{"compound": "CsTlTe", "space_group": "P21/m", "method": "DFT-r2SCAN", "density [g/cm³]": 5.74, "energy above competing phases [meV/atom]": 19, "cohesive energy [eV/atom]": 2.52}
{"compound": "Pd6InBi11", "space_group": "Cm", "method": "DFT-r2SCAN", "formation energy [eV per atom]": -0.2}
{"compound": "Ta2Mo2O11", "space_group": "R-3m", "method": "DFT-r2SCAN", "density [g/cm³]": 5.13, "energy above competing phases [meV/atom]": -4, "cohesive energy [eV/atom]": 6.45}
{"compound": "9R-SiC", "lab value": "SiC (cubic, F-43m): smallest direct gap = 6.0 eV (300 K); SiC (phase not stated): density = 3.2 g/cm³ (fiber)", "method": "DFT-HSE06", "calculated least direct gap [eV]": 4.45, "density [g/cm³]": 3.24, "energy above competing phases [meV/atom]": -236}
{"compound": "Ti11B10", "space_group": "Cmmm", "method": "DFT-r2SCAN", "density [g/cm³]": 4.60, "energy above competing phases [meV/atom]": 17, "cohesive energy [eV/atom]": 6.23, "states at Fermi level [per eV per atom]": 0.55}
{"compound": "Be8B2Cl5F17", "space_group": "Pm", "system": "(010) surface", "method": "DFT-r2SCAN", "surface energy [J/m²]": 0.0}
{"compound": "Sr4Cu2MgTe2Se2F4", "space_group": "P-4m2", "method": "DFT-HSE06", "formation energy [eV per atom]": -2.4}
{"compound": "InSbO2F4", "space_group": "P2/c", "system": "(010) surface", "method": "r2SCAN+rVV10", "remark": "from the mean of two faces 2.2 eV apart", "semilocal electron affinity [eV]": 6.06, "semilocal ionisation energy [eV]": 8.25}
{"compound": "La2ScTiGe2", "space_group": "Immm", "method": "DFT-r2SCAN", "shear modulus [GPa]": 39, "Young's modulus [GPa]": 99}
{"compound": "Zr5Ta4C5N4", "space_group": "P-3m1", "system": "spin-paired calculation", "method": "DFT-r2SCAN", "density [g/cm³]": 10.13, "cohesive energy [eV/atom]": 7.73, "states at Fermi level [per eV per atom]": 0.339}
{"compound": "SnSb2I2", "space_group": "P-3m1", "method": "DFT-HSE06", "calculated least direct gap [eV]": 1.02}
{"compound": "Cs2CrO4", "space_group": "C2/m", "lab value": "Cs2CrO4 (Pnma): volume = 20.71 Å³/atom (diffraction)", "method": "r2SCAN+U", "volume [Å³ per atom]": 22}